DFT results

Mn2Au3Sb3 (C2/m, No. 12)
functional: r2SCAN+rVV10
volume: 21.0 Å³/atom

CuMgCdInSe4 (I-4, No. 82)
functional: r2SCAN+rVV10
volume: 25.7 Å³/atom

In2Si2O7 (C2/m, No. 12)
functional: r²SCAN
volume: 12.0 Å³/atom
expt.: volume 11.89 Å³/atom (300 K, diffraction)

VBSeS3 (C2/m)
functional: r2SCAN+rVV10
volume: 18.8 Å³/atom